DFT results

DFT-PBE run on LiF (Fm-3m), +1.5% uniaxial strain along [001] finished: volume = 9 Å^3/atom; vs observed: unstrained LiF (Fm-3m): volume 8.17 Å³/atom (diffraction)
AM05 run on tetragonal AlRu₂Ta (P4/mmm) finished: volume = 14 Å^3/atom
DFT-PBEsol run on orthorhombic BaSi (Cmcm) finished: volume = 30 Å^3/atom; vs observed: volume 30.97 Å³/atom (diffraction)
DFT-PBEsol run on rutile O₂Rh finished: volume = 10 Å^3/atom
PET-MAD-S 1.6 (machine-learned potential) run on CsCl-type GaRu, -1% biaxial strain in the (110) plane finished: volume = 13 Å^3/atom; vs observed: unstrained GaRu (Pm-3m): volume 13.64 Å³/atom (diffraction)
PET-OMat-S (machine-learned potential) run on rock-salt NTi finished: volume = 10 Å^3/atom; vs observed: volume 9.51 Å³/atom (diffraction)
DFT-r2SCAN run on hexagonal La2O3 (P-3m1), at 2 GPa finished: volume = 16 Å^3/atom; vs observed: La2O3 (Ia-3) at ambient pressure: volume 18.62 Å³/atom (diffraction)
DFT-r2SCAN run on rhombohedral BrKO₃ (R3m), +3.6% biaxial strain in the (0001) plane finished: volume = 17 Å^3/atom; vs observed: unstrained BrKO3 (R3m): volume 16.95 Å³/atom (diffraction)